Simulation summary

Compound; Space group; Case; experiment; Functional; Remark; Volume [Å³/atom]
In6AuCuPd8; I4/mmm, No. 139; -; -; SevenNet-l3i5 (machine-learned potential); -; 17
UCa2P2O10; C2/m, No. 12; -; -; HSE; -; 13
Pb4SnS2Te3; I4mm, No. 107; -; -; r²SCAN; -; 32
Ga6Zn6Fe; C2/m, No. 12; -; -; GGA-PBEsol; -; 15
Ba2HgAs2; Cmc21; -2.4% biaxial strain in the (001) plane; -; GGA-PBEsol; -; 31
MnK2Br4; I4/mmm, No. 139; -; -; r²SCAN; not the ground state; 33
Au3AsSe4; P-43m; -; -; GGA-PBEsol; -; 25
Ga3Hf2; P-1, No. 2; -; Ga3Hf2 (Fdd2): volume = 17.53 Å³/atom (diffraction); PET-MAD-S 1.6 (machine-learned potential); -; 18
TmMn2Sn2; I4/mmm; -; -; PET-OMat-S (machine-learned potential); -; 21
RuMn; Imma, No. 74; -; -; r²SCAN; -; 14
Ga7Ir2GdCa2; R-3m, No. 166; -; -; PBE+U; -; 19
TiPd; Pm-3m, No. 221; at 16 GPa; TiPd (Pm-3m) at ambient pressure: volume = 16.08 Å³/atom (diffraction); HSE; -; 14
CF4; C2/c; -; volume = 13.32 Å³/atom (diffraction); HSE06+D3(BJ); -; 15
Al3In2N3P2; R3m, No. 160; -3% uniaxial strain along [0001]; -; GGA-PBEsol; -; 16
SmKO2; R-3m, No. 166; -; -; GGA-PBEsol; -; 17
ZrSn3S6Te2; P3m1; -; -; rev-vdW-DF2; -; 25
GaBN2; R3m, No. 160; -; -; SCAN; -; 9
IrBiS; P213; -; -; PET-OMat-S (machine-learned potential); -; 20
ordered Sn0.75Ge0.25O2; Immm, No. 71; -; -; HSE; -; 11
NpSi2; C2/c; +3% biaxial strain in the (010) plane; -; GGA-PBEsol; -; 18
SnNiPd; P-62m, No. 189; -; -; GGA-PBEsol; -; 15
Pt2Ir3Al5; P4/mmm; -; -; r²SCAN; -; 14
Au6In2Sn; C2/m; -; -; WC; doubtful: it relaxed to a cell whose proportions differ from the given one's by over 8%; 19
ordered Rb0.5K0.5C; Pmm2, No. 25; -; -; GGA-PBEsol; -; 25